Computed values

* beta-V2O5: HSE06 computed E_g^dir 3.21 eV [observed: V2O5 (Pmmn): smallest direct gap 2.3 eV (powder, diffuse reflectance)]
* HgGd2O4 (P-3m1): HSE06 computed E_g^dir 3.97 eV, theoretical density 8.28 g/cm³, energy above the lowest-energy combination of other phases -40 meV/atom
* Magnéli phase Ti4O7: HSE06 computed E_g^dir 1.59 eV, theoretical density 4.30 g/cm³, energy above the lowest-energy combination of other phases 19 meV/atom [observed: density 4.32 g/cm³ (room-temperature triclinic, 298 K, X-ray density)]
* Pb3SiTe4 (Pm-3m): HSE06 computed E_g^dir 0.45 eV
* CoCs2F5 (P4/mmm): HSE06 computed E_g^dir 4.12 eV, theoretical density 3.94 g/cm³, energy above the lowest-energy combination of other phases -20 meV/atom
* CdBaPF (P4/nmm): HSE06 computed E_g^dir 1.86 eV, theoretical density 5.52 g/cm³, energy above the lowest-energy combination of other phases 7 meV/atom
* CaLiBO3 (Pbca): HSE06 computed E_g^dir 7.04 eV
* RhCaSr3O6 (R-3c): HSE06 computed E_g^dir 1.51 eV
* CON6 (Pnma): HSE06 computed E_g^dir 4.94 eV
* SnLiF5 (C2/c): HSE06 computed E_g^dir 7.26 eV
* SrGeB2O6 (R-3): HSE06 computed E_g^dir 6.84 eV
* Ca3Cs2Br8 (C2/m): HSE06 computed E_g^dir 5.76 eV
* BaCsF3 (R3c): HSE06 computed E_g^dir 7.71 eV, computed SOC-corrected band gap 7.57 eV
* FeZnLuO4 (R3m): HSE06 computed E_g^dir 3.17 eV, theoretical density 7.01 g/cm³, energy above the lowest-energy combination of other phases 28 meV/atom
* Mg2C (Fm-3m): HSE06 computed E_g^dir 2.31 eV
* CsCuO (Cmcm): HSE06 computed E_g^dir 2.27 eV
* V3PaO6 (R3): HSE06 computed E_g^dir 1.21 eV
* stannite SnMgCu2S4: HSEsol computed E_g^dir 1.59 eV, computed SOC-corrected band gap 1.58 eV, theoretical density 4.08 g/cm³, energy above the lowest-energy combination of other phases 1 meV/atom [observed: band gap 1.6 eV]
* Ba4KB3N6 (Im-3m): HSE06 computed E_g^dir 3.67 eV
* TaCu3Te4 (P-43m): HSE06 computed E_g^dir 2.28 eV
* ZnCu2SiTeSe3 (P1): HSE06 computed E_g^dir 1.76 eV, computed SOC-corrected band gap 1.64 eV
* BaSe2S (P-42_1m): HSE06 computed E_g^dir 2.02 eV
* Ca3N2 (C2/m): HSE06 computed E_g^dir 2.48 eV [observed: Ca3N2 (α, anti-bixbyite, Ia-3): band gap 1.55 eV]
* BaGe7P12 (R-3): HSE06 computed E_g^dir 0.57 eV